Calculated properties

HSE03 run on ScPb₂TaO₆ in Pmm2 finished: calculated min. direct gap = 3.528 eV
HSE06@PBE run on ordered K₁.₅Na₀.₅WO₃ in P3̄ finished: calculated min. direct gap = 3.252 eV
rev-vdW-DF2 run on ordered Mg₀.₅Zn₀.₅O in C2/m, +2% axial strain in the [001] direction finished: calculated min. direct gap = 2.346 eV; vs expt.: Mg0.5Zn0.5O (alloy, P63mc): band gap 4.5 eV (film)
LDA run on La2ScAlO6 in P4/mmm finished: calculated min. direct gap = 2.865 eV
r²SCAN0 run on SbInSe₂Te in R3m (remark: doubtful: the step to a band edge, which was taken from another method's bands, may not hold here) finished: calculated min. direct gap = 1.071 eV
HSE03 run on Ag₂SiO₃ in Cmcm finished: calculated min. direct gap = 2.139 eV
r²SCAN+rVV10 run on BiSb₃Se₂Te₄, freestanding sheet, in-plane uniaxial ε = +1.6%, ⊥ shortest lattice translation, other dimensions kept constant finished: calculated min. direct gap = 1.073 eV
HSE06@PBE run on SnGe₂O₆ in C2/c, +1% equibiaxial strain in (001) finished: calculated min. direct gap = 4.069 eV
HSE06@PBE run on Al₃B₅N₈ in Pmm2 finished: calculated min. direct gap = 4.306 eV
GW (G0W0@PBEsol) run on ordered GaSe₀.₂₅S₀.₇₅ in P3m1 finished: calculated min. direct gap = 2.302 eV
LDA run on ZnTe in P6₃mc finished: calculated min. direct gap = 1.104 eV; vs expt.: ZnTe (sphalerite, F-43m): band gap 2.25 eV (at Γ)
HSE06@PBE run on Ga2SeS in R3m, at 6 GPa finished: calculated min. direct gap = 2.077 eV